| Formula | Symmetry | lab value | Method | Volume [A^3/atom] |
|---|---|---|---|---|
| HgFe12O13Cl12 | Pm | - | r2SCAN+U+rVV10 | 21.6 |
| Al6C3N2 | R-3m | volume 11.08 Å³/atom (diffraction) | DFT-HSE06 | 11.2 |
| LaAlN2 | P3121 | - | r2SCAN+rVV10 | 14.5 |
| Na3ErCl6 | C2/m | Na3ErCl6 (P21/c): volume 25.21 Å³/atom (diffraction) | DFT-r2SCAN | 26.3 |
| NiCuSi | P63/mmc | - | DFT-r2SCAN | 11.2 |
| Rb2PtH6 | P63mc | - | DFT-r2SCAN | 16.3 |
| Th4CuAl7 | Fmm2 | - | DFT-r2SCAN | 23.1 |
| Pt4PbP | P4/nmm | - | DFT-r2SCAN | 17.4 |
| Pt3Zn | P2/m | Pt3Zn (Pm-3m): volume 14.75 Å³/atom (diffraction) | DFT-r2SCAN | 14.8 |
| KIr2P2 | I4/mmm | - | DFT-r2SCAN | 20.3 |
| Rb3GdO3 | C2/m | - | DFT-r2SCAN | 24.2 |
| LiFeSnO4 | Imma | - | r2SCAN+U | 11.5 |
| LaNiF7 | P21 | - | r2SCAN+U | 14.1 |
| K4GeSe4 | P-43n | - | r2SCAN+rVV10 | 31.9 |
| KAsF6 | R-3 | volume 14.17 Å³/atom (291 K, diffraction) | DFT-r2SCAN | 13.8 |
| RbPaO3 | R-3m | - | DFT-r2SCAN | 20.4 |